vdW-DF3-opt2 gives trigonal Y$_2$AuCuGe$_2$ (P3m1) a density of states within about 0.2 eV of the Fermi level of 0.219 states/eV per atom.

PBEsol predicts that moncheite (PtTe$_2$) (+0.75% shear strain between [1-100] and [11-20]) has a density of states within about 0.2 eV of the Fermi level of 0.418 states/eV per atom, a mean Fermi velocity of 5.802 10⁵ m/s, an energy relative to the unstrained cell of 0.246 meV/atom and a shear stress of 0.422 GPa.

PBEsol gives tetragonal MgScGa$_6$ (P4/mmm) a density of states within about 0.2 eV of the Fermi level of 0.463 states/eV per atom.

PBEsol gives tetragonal SrPb$_2$Bi (P4/mmm) a density of states within about 0.2 eV of the Fermi level of 0.563 states/eV per atom.

LAK gives tetragonal Hf$_2$AgCu (P4mm) a density of states within about 0.2 eV of the Fermi level of 0.530 states/eV per atom and a mean Fermi velocity of 4.351 10⁵ m/s.

PBEsol predicts that TaCoGe (P4/nmm) (-0.75% uniaxial strain along [001]) has a density of states within about 0.2 eV of the Fermi level of 0.419 states/eV per atom, an energy relative to the unstrained cell of 0.784 meV/atom and a uniaxial stress, positive in tension of -2.313 GPa.

LDA predicts that orthorhombic Au$_4$CuSi (Cmmm) (on the lattice of Au4CuGa) has a density of states within about 0.2 eV of the Fermi level of 0.320 states/eV per atom.

HSE06 predicts that cubic Sc$_2$IrCu (Fm$\bar{3}$m) (+2.4% biaxial strain in the (110) plane) has a density of states within about 0.2 eV of the Fermi level of 0.450 states/eV per atom, a mean Fermi velocity of 5.590 10⁵ m/s, an energy relative to the unstrained cell of 10.97 meV/atom and a mean in-plane stress, positive in tension of 4.131 GPa.

LDA+SOC gives Zr2AgGa (Pmm2) a density of states within about 0.2 eV of the Fermi level of 0.719 states/eV per atom and a mean Fermi velocity of 2.871 10⁵ m/s.

GFN1-xTB (tight binding) gives monoclinic GeSi$_3$ (Cc) a density of states within about 0.2 eV of the Fermi level of 0.107 states/eV per atom.

HISS predicts that cubic V$_6$IrCo (Pm$\bar{3}$) has a density of states within about 0.2 eV of the Fermi level of 0.246 states/eV per atom.

When unstrained Pt (Fm-3m) is measured, the plasma energy is 5.15 eV (Drude fit by eye to infrared optical constants). When unstrained Pt (fcc, Fm-3m) is measured, the plasma energy is 5.15 eV (optical). MGGAC predicts that fcc Pt (+2.25% biaxial strain in the (111) plane, other dimensions held) has a density of states within about 0.2 eV of the Fermi level of 1.762 states/eV per atom, a mean Fermi velocity of 4.021 10⁵ m/s, a Drude plasma energy (mean over directions) of 8.265 eV, a Drude plasma energy (in the basal plane) of 8.056 eV, a Drude plasma energy (along c) of 8.667 eV and a resistivity times mean free path, ρλ (mean over directions) of 4.112 10⁻¹⁶ Ω m².

PBEsol predicts that tetragonal Pt$_2$AgAu$_5$ (I4/mmm) (-2% uniaxial strain along [110]) has a density of states within about 0.2 eV of the Fermi level of 0.434 states/eV per atom, an energy relative to the unstrained cell of 0.760 meV/atom and a uniaxial stress, positive in tension of -0.826 GPa.

r2SCAN+D3(BJ)-ATM predicts that hexagonal Ta$_2$W$_3$N$_5$ (P$\bar{6}$m2) has a density of states within about 0.2 eV of the Fermi level of 0.377 states/eV per atom.

r²SCAN gives cubic TiAg (Pm$\bar{3}$m) a density of states within about 0.2 eV of the Fermi level of 0.735 states/eV per atom, a mean Fermi velocity of 3.732 10⁵ m/s, a spin polarisation near the Fermi level of 6.92 % and a largest spin moment on one atom of 0.938 μB.

PBEsol predicts that tetragonal CaAgGa$_3$ (I$\bar{4}$m2) (on the lattice of CaMgGa3) has a density of states within about 0.2 eV of the Fermi level of 0.355 states/eV per atom, a Drude plasma energy (mean over directions) of 5.511 eV, a Drude plasma energy (in the basal plane) of 5.594 eV, a Drude plasma energy (along c) of 5.341 eV, a resistivity times mean free path, ρλ (mean over directions) of 13.74 10⁻¹⁶ Ω m² and a resistivity times mean free path, ρλ (in the basal plane) of 13.19 10⁻¹⁶ Ω m².

r2SCAN+D3(BJ) predicts that monoclinic Zr$_4$P$_2$Se$_3$S (Pm) (remark: doubtful) has a density of states within about 0.2 eV of the Fermi level of 0.343 states/eV per atom.

WC gives BaMg2Ge2 (I4/mmm) (on the lattice of BaMg2Au2) a density of states within about 0.2 eV of the Fermi level of 0.559 states/eV per atom.

AM05 gives tetragonal Ag$_2$HgGeSe$_4$ (I$\bar{4}$2m) (on the lattice of K2HgGeSe4) a density of states within about 0.2 eV of the Fermi level of 0.260 states/eV per atom.

LDA (VWN) predicts that orthorhombic Zr$_2$CN (Pnnm) has a density of states within about 0.2 eV of the Fermi level of 0.373 states/eV per atom.

r²SCAN predicts that rutile-type IrO$_2$ (-1% uniaxial strain along [100]) has a density of states within about 0.2 eV of the Fermi level of 0.478 states/eV per atom, an energy relative to the unstrained cell of 0.331 meV/atom and a uniaxial stress, positive in tension of -1.014 GPa.

WC predicts that hexagonal Nb$_4$B$_2$SnSb (P$\bar{6}$m2) (on the lattice of Nb4B2SnAs) has a density of states within about 0.2 eV of the Fermi level of 0.306 states/eV per atom.

r2SCAN+rVV10 gives hexagonal Hf$_4$GaC$_2$Se (P$\bar{6}$m2) a density of states within about 0.2 eV of the Fermi level of 0.194 states/eV per atom.

PBEsol gives IrPdGe4 (P4/mmm) a density of states within about 0.2 eV of the Fermi level of 0.303 states/eV per atom.

TM predicts that tetragonal IrRh$_2$Pt (I$\bar{4}$m2) has a density of states within about 0.2 eV of the Fermi level of 1.302 states/eV per atom and a mean Fermi velocity of 4.169 10⁵ m/s.

HISS predicts that orthorhombic Ta$_2$PtPd (Cmmm) has a density of states within about 0.2 eV of the Fermi level of 0.456 states/eV per atom and a mean Fermi velocity of 6.936 10⁵ m/s.

LDA predicts that cubic Ba$_2$Sb (Fm$\bar{3}$m) has a density of states within about 0.2 eV of the Fermi level of 0.969 states/eV per atom, a mean Fermi velocity of 3.027 10⁵ m/s, a shear modulus (Hill average) of 7.88 GPa, a Young's modulus (Hill average) of 21.67 GPa, an elastic constant C11 of 45.88 GPa and an elastic constant C12 of 20.54 GPa.

HSE06 gives cubic NbCoNiAl (F$\bar{4}$3m) (+2% uniaxial strain along [111]) a density of states within about 0.2 eV of the Fermi level of 0.397 states/eV per atom, a spin polarisation near the Fermi level of -5.23 % and a largest spin moment on one atom of 1.817 μB.

LDA predicts that cubic ZrAuCuZn (F$\bar{4}$3m) has a density of states within about 0.2 eV of the Fermi level of 0.327 states/eV per atom and a mean Fermi velocity of 5.523 10⁵ m/s.

LDA predicts that tetragonal Ta$_2$MoSi (P4$_2$/mmc) has a density of states within about 0.2 eV of the Fermi level of 0.469 states/eV per atom.

r²SCAN predicts that hexagonal Zr$_2$Zn (P6$_3$/mmc) has a density of states within about 0.2 eV of the Fermi level of 1.413 states/eV per atom, a Drude plasma energy (mean over directions) of 3.545 eV, a Drude plasma energy (in the basal plane) of 3.585 eV, a Drude plasma energy (along c) of 3.462 eV, a resistivity times mean free path, ρλ (mean over directions) of 11.15 10⁻¹⁶ Ω m² and a resistivity times mean free path, ρλ (in the basal plane) of 11.07 10⁻¹⁶ Ω m².

LDA predicts that hexagonal Zr$_3$IrCuNiAl$_3$ (P$\bar{6}$) has a density of states within about 0.2 eV of the Fermi level of 0.377 states/eV per atom.